According to PET-OMat-S (machine-learned potential), Ta3W [Cmcm, no. 63] has a mean atomic volume of 18 Å³/atom.
According to rev-vdW-DF2, TaMoSi4C6 [P3m1] has a mean atomic volume of 11 Å³/atom.
At the rMS-RPBEl level, Ti2ZnAl [P4/mmm, no. 123] shows a N(E) within ~0.2 eV of EF of 0.899 states/eV per atom and a mean carrier speed at the Fermi energy of 3.005 10⁵ m/s.
At the DFT (r2SCAN) level, AgAlSnTe2S2 [C2, no. 5] shows a mean atomic volume of 29 Å³/atom.
At the r²SCAN+SOC level, La2Au [Fm-3m, no. 225] shows a N(E) within ~0.2 eV of EF of 1.536 states/eV per atom.
At the hybrid DFT (HSE06) level, Sr3In4 [Immm, no. 71] shows a Debye temperature from elastic constants of 200.4 K.
At the r²SCAN-L level, CaPdRuSi2 [I-4m2, no. 119] shows a theoretical band gap of 0.0 eV.
According to DFT (LDA), Sr2AsCl [R-3m, no. 166] (+3% isotropic strain within the (0001) plane) has a static εr of 15.
At the hybrid DFT (HSE06) level, ordered Ge0.5Si0.5O2 [I4_1md, no. 109] (-1% strain applied along the [110] axis) shows a theoretical band gap of 5.3 eV.
At the hybrid DFT (HSE06) level, MgYLu2O [P4/mmm, no. 123] (lattice fixed to that of MgYSc2O) shows a theoretical band gap of 0.0 eV.
Experiment gives GaNbO4 (C2) a volume of 12.59 Å³/atom (diffraction). At the r²SCAN+rVV10 level, GaNbO4 [I-4, no. 82] shows a mean atomic volume of 24 Å³/atom.
According to optB88-vdW, TiPdSn [P6_3/mmc, no. 194] has a N(E) within ~0.2 eV of EF of 0.913 states/eV per atom.
At the M08-SO level, ordered Zn0.5Hg0.5Te [P3m1, no. 156] (-1.5% isotropic strain within the (11-20) plane) shows a theoretical band gap of 2.2 eV.
According to DFT (r2SCAN), YScAl2N4 [C2/m, no. 12] (-1.2% isotropic strain within the (010) plane) has a frequency of the lowest Γ-point optical mode (negative values denote imaginary frequencies) of 197.5 cm-1, an orientationally averaged electronic relative permittivity εr,∞ of 7.148 and a mean long-wavelength refractive index of 2.674.
At the DFT (PBEsol) level, ordered Hf1.5Ti0.5CN [Pmm2, no. 25] (lattice fixed to that of Hf3ZrC2N2) shows a bulk resistivity at room temperature of 16 uOhm cm.
At the B3LYP level, Sc3AlN4 [Pm-3m] shows a theoretical Eg^dir of 1.907 eV.
Measurements on Y2In (P63/mmc) find a volume of 28.26 Å³/atom (diffraction). At the PET-OMat-S (machine-learned potential) level, Y2In [P6_3/mmc, no. 194] shows a mean atomic volume of 28 Å³/atom.
At the DFT (r2SCAN) level, Ti6GaSn2 [P-62m] shows an ab-plane electron-phonon resistivity at room temperature of 134.8 uOhm cm, a c-axis ρe-ph at room temperature of 25.69 uOhm cm, a total EPC strength λ of 0.324 and a 300 K electron mean free path of 3.975 nm.
According to DFT (r2SCAN), Hf2MoRu [P4/mmm, no. 123] has an ab-plane electron-phonon resistivity at room temperature of 11.02 uOhm cm, a c-axis ρe-ph at room temperature of 12.38 uOhm cm, a total EPC strength λ of 0.461 and a 300 K electron mean free path of 7.744 nm.
According to M05, Ca3SiO5 [P-43m, no. 215] has a theoretical Eg^dir of 6.059 eV.
At the r²SCAN+rVV10 level, CsCl-type IrAl shows a N(E) within ~0.2 eV of EF of 0.221 states/eV per atom and a mean carrier speed at the Fermi energy of 4.008 10⁵ m/s.
According to DFT (r2SCAN), Li2ScRhO4 [P2/m, no. 10] has an average electron effective mass of 1.25 m0.
At the PET-OMAD-S (machine-learned potential) level, LaTiTaO6 [P-31c, no. 163] (+0.5% isotropic strain within the (0001) plane) shows a strain energy of 0.360 meV/atom and a mean in-plane stress σ∥ (positive = tensile) of 0.654 GPa.
At the DFT (r2SCAN) level, CdNbAu2 [P4/mmm] shows a mean atomic volume of 18 Å³/atom.